Simulation summary

body-centered cubic silver phosphate, uniaxial [001] strain of +1.6% | MACE-MPA-0 (machine-learned potential) | volume: 14.4 Å³/atom [measured: unstrained Ag3PO4 (P-43n): volume 13.68 Å³/atom (diffraction)]
IrMn in P4/mmm, +2.4% shear strain between [110] and [001] | rVV10 | magnetic moment: 0.00 μB/atom
monoclinic Ga₆PAs₅ in C2 | DFT-HSE06 | calculated smallest direct gap: 1.496 eV | hole mass (harmonic mean over directions): 0.149 m_e
tetragonal Rh₂PtMn in P4/mmm, at 2.5 GPa | DFT-r2SCAN | density of states within about 0.2 eV of the Fermi level: 1.151 states/eV per atom | mean Fermi velocity: 3.531 10⁵ m/s | spin polarisation near the Fermi level: 31.01 % | largest spin moment on one atom: 3.960 μB